Calculated properties

1. NaBaH2F (Pnma): r2SCAN meta-GGA bulk modulus 25 GPa
2. K5Ni2O4F (P4/nmm): r²SCAN+U bulk modulus 34 GPa
3. ZrTi2B4C (R-3m): r2SCAN meta-GGA bulk modulus 249 GPa
4. K4PbGe3 (P-4b2): r2SCAN meta-GGA bulk modulus 16 GPa
5. Pt2Cu (P63/mmc): r2SCAN meta-GGA bulk modulus 234 GPa
6. SnTaS2 (P63/mmc): r2SCAN meta-GGA bulk modulus 79 GPa
7. Cu2SiTe3 (Cc): r2SCAN meta-GGA bulk modulus 58 GPa
8. SrIn2Se2S2 (F222): r²SCAN+rVV10 bulk modulus 35 GPa
9. LiAlSiS4 (C2221): r²SCAN+rVV10 bulk modulus 35 GPa
10. ullmannite-type PdSbTe: r²SCAN+rVV10 bulk modulus 91 GPa
11. La4Ir6O19 (I23): DFT (PBEsol) bulk modulus 102 GPa
12. hexagonal CrSi2: r2SCAN meta-GGA bulk modulus 216 GPa [observed: bulk modulus 172 GPa (single crystal)]
13. Li3OF (R-3c): r2SCAN meta-GGA bulk modulus 68 GPa
14. Cu3Ge (P63/mmc): r2SCAN meta-GGA bulk modulus 145 GPa
15. Re4Os2Ir (P63/mmc): r2SCAN meta-GGA bulk modulus 401 GPa
16. CaNbO3 (Pnma): r²SCAN+rVV10 bulk modulus 183 GPa
17. Pb2Si3O6(TeO3)2 (P213): r2SCAN meta-GGA bulk modulus 63 GPa
18. MgCd2S3 (Cmc21): r2SCAN meta-GGA bulk modulus 60 GPa
19. LiScIrH6 (F-43m): r2SCAN meta-GGA bulk modulus 72 GPa
20. TaPtGa (F-43m): r2SCAN meta-GGA bulk modulus 194 GPa
21. Os4Si3 (Pnma): DFT (PBEsol) bulk modulus 309 GPa
22. In2Ga2GeSiAs3P (Cm): r²SCAN+rVV10 bulk modulus 71 GPa
23. RuSn2 (Cmce): r2SCAN meta-GGA bulk modulus 111 GPa
24. CsPt2As3 (R-3m): r2SCAN meta-GGA bulk modulus 28 GPa
25. Cs4GeTe4 (P-43n): r²SCAN+rVV10 bulk modulus 14 GPa
26. Mg19Zn8N18 (R3m): r2SCAN meta-GGA bulk modulus 128 GPa
27. Cs2Cu3SnF12 (P21/c): r2SCAN meta-GGA bulk modulus 33 GPa
28. Fe2OsTe6 (P-31m): r2SCAN meta-GGA bulk modulus 106 GPa
29. Ni15O16 (P-1): r2SCAN meta-GGA bulk modulus 204 GPa
30. Sb2SeS2 (Pnma): r²SCAN+rVV10 bulk modulus 25 GPa
31. CaTe (P63/mmc): r2SCAN meta-GGA bulk modulus 31 GPa [observed: CaTe (Fm-3m): bulk modulus 41.8 GPa (high-pressure X-ray diffraction)]
32. ZnGa3Al4 (P4/mmm): r2SCAN meta-GGA bulk modulus 78 GPa